crystal & space group & case & functional & remark & result & measured \\
\hline
Ba$_{2}$O$_{3}$Zn & Cmc2$_{1}$ & - & PET-OMat-S (machine-learned potential) & - & mean atomic volume 19.2 Å³/atom & Ba2O3Zn (C2/c): volume = 17.36 Å³/atom (diffraction) \\
zinc diarsenide & Pna2$_{1}$ & on the lattice of ZnP2 & PET-MAD-S 1.6 (machine-learned potential) & - & frequency of the lowest Γ-point optical mode (negative values denote imaginary frequencies) 35.94 cm-1 & - \\
AlCoCu & I4mm & - & MACE-MPA-0 (machine-learned potential) & - & B$_{0}$ 151 GPa & - \\
D03 Fe$_{3}$Ge & - & - & BEEF-vdW & - & density of states within about 0.2 eV of the Fermi energy 0.856 states/eV per atom; mean Fermi velocity ⟨v$_{F}$⟩ 3.218 10⁵ m/s; spin polarization around the Fermi energy -26.44 %; max. atomic spin moment m$_{s}$ 2.531 μB & Fe3Ge (Pm-3m): ordered moment = 2.2 μB (for Fe, by magnetisation measurements) \\
TiRhCuAl & F-43m & - & AM05 & without LO-TO splitting & top zone-centre optical mode 304 cm-1 & - \\
AsIn$_{5}$NP$_{2}$Sb & Cm & - & HISS & - & theoretical electronic band gap 0.00 eV & - \\
Pt2ZnB & Imma & - & HSE12s & - & mean atomic volume 14.0 Å³/atom & - \\
MgBi2Te4 & R-3m & +1.2% shear strain between [0001] and [1-100] & r2SCAN+D3(BJ) & - & E$_{strain}$ 0.298 meV/atom; shear stress τ 0.247 GPa & - \\
AgBi$_{3}$O$_{6}$ & P2/m & - & PBEsol & - & effective mass of electrons 4.15 m₀ & - \\
CaLaSeTe & R3m & - & PBEsol & without LO-TO splitting & top zone-centre optical mode 188 cm-1 & - \\
Ba$_{2}$MgOSr & P4/mmm & - & LAK & - & mean atomic volume 34.5 Å³/atom & - \\
AlNaSi & P$\bar{6}$m2 & - & PBEsol & - & formation enthalpy 0.05 eV atom⁻¹ & - \\
Al$_{4}$Bi$_{2}$InP$_{3}$ & R3m & - & PET-OMAD-S (machine-learned potential) & - & formation enthalpy -0.15 eV atom⁻¹ & - \\
ordered Hf$_{0.5}$Ti$_{0.5}$Ge$_{2}$ & Amm2 & +1.2% biaxial strain in the (001) plane & HISS+SOC & - & mean atomic volume 16.9 Å³/atom & - \\
B$_{2}$GaN$_{2}$P & I$\bar{4}$m2 & at 6 GPa & PET-OMat-S (machine-learned potential) & - & mean atomic volume 9.5 Å³/atom & - \\
Cl$_{6}$MnRbSc & P312 & - & MACE-MPA-0 (machine-learned potential) & without LO-TO splitting & top zone-centre optical mode 270 cm-1 & - \\
Sc6TaO12 & R-3 & - & MACE-MPA-0 (machine-learned potential) & - & B$_{0}$ 160 GPa & - \\
Al$_{2}$BeN$_{4}$Si & I$\bar{4}$2m & - & RPA@r2SCAN & - & formation enthalpy -1.43 eV atom⁻¹ & - \\
ordered CdS$_{0.25}$Se$_{0.25}$Te$_{0.5}$ & I$\bar{4}$2m & - & r²SCAN & - & frequency of the lowest Γ-point optical mode (negative values denote imaginary frequencies) 40.33 cm-1; mean phonon thermal conductivity κ$_{ph}$ at a temperature of 300 K 4.231 W/m·K; 300 K lattice thermal conductivity (LTC) transverse to the c axis 4.471 W/m·K; c-axis κ$_{lat}$ at 300 K 3.752 W/m·K; Tr(κ$_{L}$)/3 at 300 K with zero isotopic mass variance 4.283 W/m·K & - \\
CoCuRhTi & F$\bar{4}$3m & - & PBEsol & - & total magnetic moment per atom 0.13 μB per atom & - \\
CsLiSnCl6 & P312 & - & PBEsol+D3(BJ) & - & mean atomic volume 29.7 Å³/atom & - \\
ordered Rb$_{0.5}$Na$_{0.5}$GeH$_{3}$ & Pm & - & r2SCAN+D3(BJ) & - & theoretical minimum direct energy gap 2.615 eV & - \\
Al$_{4}$Ca$_{3}$Zn$_{2}$ & P$\bar{6}$2m & - & HSE06 & - & theoretical electronic band gap 0.00 eV & - \\
ordered Mg$_{0.4}$Hg$_{0.2}$Zn$_{0.4}$Se & I$\bar{4}$m2 & - & LDA+U & - & mean atomic volume 24.2 Å³/atom & - \\